DFT results

LDA+U gives nickel pyroarsenate in C2/m, no. 12 (pressure: 15 GPa) a magnetic moment per atom of 0.36 μB/atom.
r2SCAN+SOC predicts that Ti3Ir2CoAl3 in P-62m has a magnetic moment per atom of 0.05 μB/atom.
BLYP gives cubic perovskite BaFeO3 a magnetic moment per atom of 0.74 μB/atom. As measured, BaFeO3 (Pm-3m) has a saturation moment per atom of 0.7 μB (cubic perovskite, powder, in a saturating field, magnetisation).
WC predicts that TiVGe in P-62m, no. 189 has a magnetic moment per atom of 0.26 μB/atom.
r2SCAN+rVV10 gives ordered VS1.5Te0.5 in P3m1, no. 156 a magnetic moment per atom of 0.39 μB/atom.
HSEsol predicts that BaMnWO6 in P312, no. 149 (uniaxially strained by -1% along [11-20]) has a magnetic moment per atom of 0.33 μB/atom.
DFT (LDA) predicts that B20 chromium monogermanide in P2_13, no. 198 has a magnetic moment per atom of 0.00 μB/atom.
DFT (r2SCAN) gives Ca4CoCuAg2N2 in I4/mmm (on the lattice of Sr4CoCuAg2N2) a magnetic moment per atom of 0.13 μB/atom.